First-principles data

1. AgGaTe2 [I4/mcm]: r²SCAN V/N 26.7 Å³/atom; vs experiment: AgGaTe2 (I-42d): volume = 29.51 Å³/atom (diffraction)